Calculated properties

Calculations on Ga7AlN5As3 (P3m1) (-3% biaxial strain in the (0001) plane) with HSEsol yield a cell volume per atom of 14.0 A^3/atom.

With v2-sregTM, we obtain for Cu3SrBa2O6 (C2/m, No. 12) (biaxially strained by +2.4% in the (100) plane) (remark: doubtful: the average over energy may be far from the value at the Fermi level itself, and can even change the other way) a mean density of states in a window of roughly ±0.4 eV centred on E_F of 0.249 states/eV per atom.

With HSE06, we obtain for In5AgLa (P4/mmm, No. 123) a c33 of 90.17 GPa, a c44 of 20.34 GPa, a Poisson's ratio (Voigt–Reuss–Hill average) of 0.308, a polycrystalline longitudinal elastic wave velocity v_l of 3.359 km s⁻¹, a v_t (polycrystal) of 1.770 km s⁻¹ and a Debye temperature (elastic) of 199.1 K.

With HSE06, we obtain for Mo2TiNb (F-43m, No. 216) (keeping the NbWMo2 lattice) a mean density of states in a window of roughly ±0.2 eV centred on E_F of 0.918 states/eV per atom and an average v_F of 6.194 10⁵ m/s.

With LDA, we obtain for Zn2CdS2Te (Imm2, No. 44) a calculated VBM–CBM gap of 0.39 eV.

Calculations on Co2AlGe2 (P-3m1) with PBEsol yield a c33 of 362.7 GPa, a c44 of 61.22 GPa, a Drude plasma energy ħω_p averaged over directions of 4.051 eV, an in-plane Drude plasma frequency of 4.293 eV, a Drude ħω_p (c-axis component) of 3.519 eV and a direction-averaged ρλ of 15.52 10⁻¹⁶ Ω m².

With mBEEF, we obtain for IrV3Zr2 (R-3m, No. 166) a formation energy of -0.48 eV/atom.

Calculations on O1-nickel(IV) oxide (+0.8% uniaxial deformation along [1-100]) with SevenNet-0+D3(BJ) (machine-learned potential) (remark: without LO-TO splitting) yield a highest optical phonon frequency at Γ of 525 cm⁻¹.

Calculations on PNbO4 (Cmcm, No. 63) with PBEsol yield a formation energy of -2.10 eV/atom.

With PBEsol, we obtain for B4P2AsSb (P-4m2) a cell volume per atom of 13.5 A^3/atom.

Calculations on BiAuAs (P3m1, No. 156) with LDA yield a cell volume per atom of 22.6 A^3/atom.

Calculations on Ti2Mo2C3 (C2/m) with HSE06 (remark: without LO-TO splitting) yield a highest optical phonon frequency at Γ of 750 cm⁻¹.

Calculations on Rb3ClBr2 (Immm) with HSE12 yield a maximum zone-centre vibrational frequency of the computational cell of 117.7 cm⁻¹.

Calculations on CrGe2 (P6_222, No. 180) with PBEsol yield a calculated minimum direct band gap of 0.250 eV.

Calculations on CoB (cobalt monoboride) (P6_3/mmc, No. 194) with PBEsol yield a c13 of 236.5 GPa, a c33 of 409.8 GPa, a c44 of 192.7 GPa, a Poisson's ratio (Voigt–Reuss–Hill average) of 0.293, a polycrystalline longitudinal elastic wave velocity v_l of 8.262 km s⁻¹ and a v_t (polycrystal) of 4.469 km s⁻¹.

With r2SCAN+rVV10, we obtain for 3R-tungsten disulphide (biaxially strained by +4.5% in the (0001) plane) a cell volume per atom of 19.2 A^3/atom. When unstrained WS2 (R3m) is measured, the volume is 17.74 Å³/atom (diffraction).

Calculations on spinel Rh2CdO4 with r2SCAN yield a formation energy of -1.05 eV/atom.

Calculations on BaCaMo2O8 (I-4) with PBEsol (remark: doubtful) yield a conduction-band effective mass of 2.24 mₑ.

Calculations on HfZrMn4 (F-43m) (+1% uniaxial strain along [110]) with TM yield a calculated VBM–CBM gap of 0.00 eV.

With PBEsol, we obtain for AlGaAsSb (Pmm2, No. 25) (under an applied pressure of 4.5 GPa) a calculated minimum direct band gap of 0.396 eV.

With rSCAN, we obtain for LaYCoNiSe6 (R3) a mean density of states in a window of roughly ±0.4 eV centred on E_F of 0.498 states/eV per atom.

With vdW-DF-cx, we obtain for Fe3CoNi (Cmcm) (remark: doubtful: it includes the strain energy of another functional's geometry) a formation energy of 0.04 eV/atom.

With PBEsol, we obtain for Na2ScO6Br (R-3) (remark: without LO-TO splitting) a highest optical phonon frequency at Γ of 731 cm⁻¹.

With revTPSS, we obtain for Au2Tl2Se3S (Amm2, No. 38) (-1.2% uniaxial deformation along [010]) a mean density of states in a window of roughly ±0.2 eV centred on E_F of 0.069 states/eV per atom.